{"compound": "Hf2TiC2N", "space_group": "P3m1, no. 156", "system": "phosphorus on the carbon site (P(C)) (next to 3 Hf and 3 Ti), 1 of 8 replaced", "method": "DFT (PBEsol)", "energy of substitution [eV]": 0.82}
{"compound": "In3AgY3Ge2", "space_group": "P31m, no. 157", "system": "neutral indium vacancy (V(In)), 27-atom supercell", "method": "r2SCAN meta-GGA", "density of states within about 0.4 eV of the Fermi energy [states/eV per atom]": 0.463}
{"compound": "Rb2Sc2Bi2Se", "space_group": "I4/mmm", "system": "neutral O interstitial, 35-atom cell", "method": "r2SCAN meta-GGA", "largest host-atom relaxation distance [Å]": 1.633}
{"compound": "Ag2Au8Cr", "space_group": "P-1, no. 2", "method": "HSE06 hybrid DFT", "remark": "not the ground state", "calculated band-gap energy [eV]": 0.00}
{"compound": "GaNiRuMg", "space_group": "F-43m, no. 216", "system": "(110) surface plane, d_slab = 4.2 Å", "method": "BEEF-vdW", "work function Φ [eV]": 3.96}
{"compound": "ordered Hf2Ge0.5Si0.5", "space_group": "P4/mcc, no. 124", "system": "(101) surface plane, d_slab = 6.1 Å", "method": "DFT (PBEsol)", "density of states within about 0.2 eV of the Fermi energy [states/eV per atom]": 0.893}
{"compound": "GaPdY", "space_group": "Pnma, no. 62", "method": "r2SCAN+SOC", "density of states within about 0.4 eV of the Fermi energy [states/eV per atom]": 0.564}
{"compound": "Cu4Ni", "space_group": "I4/m, no. 87", "system": "(110) surface plane, d_slab = 11.9 Å", "method": "DFT-LDA", "density of states within about 0.2 eV of the Fermi energy [states/eV per atom]": 0.423}
{"compound": "ordered HfSTe0.25Se0.75", "system": "sheet", "method": "HSE06 hybrid DFT", "calculated band-gap energy [eV]": 1.26}
{"compound": "ordered Sc0.375In0.25Al0.375N", "space_group": "P3m1, no. 156", "system": "neutral nitrogen vacancy (V(N)) (next to 3 Al and 1 In), 48-atom supercell, elemental reference states", "method": "DFT (PBEsol)", "formation energy [eV]": 3.90}
{"compound": "Nb2ZrCN2", "space_group": "P-3m1, no. 164", "system": "hafnium on the zirconium site (Hf(Zr)), 1 of 4 replaced", "method": "HSE03+SOC", "density of states within about 0.4 eV of the Fermi energy [states/eV per atom]": 0.320}
{"compound": "Zn2MgO3", "space_group": "C2221, no. 20", "system": "(110) surface plane, d_slab = 8.6 Å", "method": "HISS", "calculated E_g (direct) [eV]": 3.785, "measured": "Zn2MgO3 (alloy, P63mc): band gap 3.99 eV (film, optical transmission)"}